First-principles data

Calculations on the (010) surface of La3PtCu [C2/m] (8.1 Å film) with HSEsol yield a computed E_g of 0.0 eV.

With SCAN, we obtain for BaPt [P63/mmc] a computed E_g of 0.0 eV.

Calculations on the cubic TiMo3 (1 1 0) surface [#225] (film thickness 6.6 Å) with PBEsol yield a computed E_g of 0.0 eV.

Calculations on rhombohedral Ba2IrCu [#160] with r2SCAN yield a computed E_g of 0.0 eV.

With HSEsol, we obtain for orthorhombic ordered Cd0.2Zn0.8S [#44] a computed E_g of 2.8 eV. In experiments on Cd0.2Zn0.8S (alloy, F-43m), the band gap is 3.25 eV (film, 190 nm, optical absorption).

With HSE06, we obtain for orthorhombic PbTi2SnO6 [#38] a computed E_g of 2.3 eV.

With HSE06, we obtain for the rock-salt indium(III) arsenide (1 1 0) surface (film thickness 4.0 Å) a computed E_g of 0.0 eV. In experiments on bulk InAs (sphalerite, F-43m), the band gap is 0.36 eV (at Γ).

With HSE06, we obtain for the tetragonal Fe6CoPt2Ni (1 1 0) surface [#99] (film thickness 5.8 Å) a computed E_g of 0.0 eV.